Crystal  Symmetry  Case  Theory  Volume [Å³/atom]  lab value
Si₂CGe  P-4m2  -  r²SCAN  15.1  -
Pb₂Si₃C₅  C2  -  MACE-MPA-0 (machine-learned potential)  13.6  -
Mo4AlS8  F-43m  at 1.5 GPa  SevenNet-l3i5 (machine-learned potential)  17.9  Mo4AlS8 (F-43m) at ambient pressure: volume 17.65 Å³/atom (diffraction)
MgZnO₂  P3m1  +1.5% equibiaxial strain in (0001)  rigid-ion Morse (force field)  12.1  -
Zr2CS MAX phase  P63/mmc  +2.4% biaxial strain in the (11-20) plane  PBEsol  15.5  unstrained Zr2CS (P63/mmc): volume 15.12 Å³/atom (diffraction)
WV3SeTe7  Pm  +0.5% biaxial strain in the (001) plane  rev-vdW-DF2  24.0  -
scandium orthoaluminate  R-3c  at 5 gigapascals  r²SCAN  9.2  ScAlO3 (Pnma) at ambient pressure: volume 9.30 Å³/atom (293 K, diffraction)
HFeSe2  Pnnm  -  PBEsol  13.6  -
Pt₂Al₃  P-3m1  at 8 gigapascals  PET-OMat-S (machine-learned potential)  15.5  -
TiSi₄C₅  Imm2  -  PET-MAD-S 1.6 (machine-learned potential)  10.9  -
LaYPt₄Ga₄  P4mm  at 4 gigapascals  r²SCAN  18.3  -
FeCo₃  P4/mmm  -  PET-OMat-S (machine-learned potential)  11.1  -
MoCSi  I4mm  -0.8% equibiaxial strain in (001)  PET-OMat-S (machine-learned potential)  12.2  -
PbAl₂TiO₆  P4/mmm  at 10 gigapascals  PBE  9.8  -
SnBi₂S₂Te₂  I-4m2  -  LDA  28.3  -
WHf₂SiO₈  P3m1  at 4 gigapascals  PBEsol  24.5  -